monoclinic GeSiN$_{2}$O (No. 8), uniaxial [100] strain of -2% | PET-OMat-S (machine-learned potential) | V/N: 12.9 Å³/atom
BiCu3S3 (R-3) | DFT-PBEsol | V/N: 18.1 Å³/atom [experiment: BiCu3S3 (P212121): volume = 19.26 Å³/atom (diffraction)]
La4Zr3O12 (R-3) | MACE-MPA-0 (machine-learned potential) | V/N: 14.1 Å³/atom
hexagonal Zn$_{2}$Sn$_{3}$O$_{8}$ (No. 186), (0001) plane strained biaxially by -3% | rigid-ion Morse (force field) | V/N: 11.7 Å³/atom
trigonal K$_{2}$As$_{2}$SnS$_{6}$ (No. 147), uniaxial [11-20] strain of -1.5% | DFT-PBE | V/N: 26.9 Å³/atom [experiment: unstrained K2As2SnS6 (P-3): volume = 25.59 Å³/atom (293 K, diffraction)]
Pt5PdGe2Si (Amm2), +0.8% biaxial strain in the (001) plane | DFT-PBEsol | V/N: 14.9 Å³/atom
alpha-Ti$_{3}$C$_{2}$Al | DFT-PBE | V/N: 12.8 Å³/atom
HfZrS4 (I-4m2) | DFT-PBEsol | V/N: 22.8 Å³/atom
Sc3C2Cl (P-3m1) | DFT-r2SCAN | V/N: 15.1 Å³/atom
ZrMo3N4 (P2/m) | WC | V/N: 10.4 Å³/atom
cubic SrTi$_{2}$SnO$_{6}$ (No. 225) | DFT-PBE | V/N: 12.2 Å³/atom
trigonal Ti$_{3}$Mo$_{3}$C$_{2}$N$_{4}$ (No. 156) | DFT (LDA) | V/N: 9.7 Å³/atom
trigonal NbSnS$_{4}$ (No. 156) | PBE+D3(BJ) | V/N: 20.6 Å³/atom
LiWRu2 (Fm-3m) | DFT-r2SCAN | V/N: 13.6 Å³/atom
chalcopyrite CuGaSe$_{2}$ | DFT-PBE | V/N: 22.6 Å³/atom [experiment: volume = 21.76 Å³/atom (293 K, diffraction)]
orthorhombic TiCu (No. 38), uniaxial [100] strain of -3% | DFT-PBE | V/N: 14.5 Å³/atom [experiment: unstrained TiCu (P4/mmm): volume = 14.08 Å³/atom (diffraction)]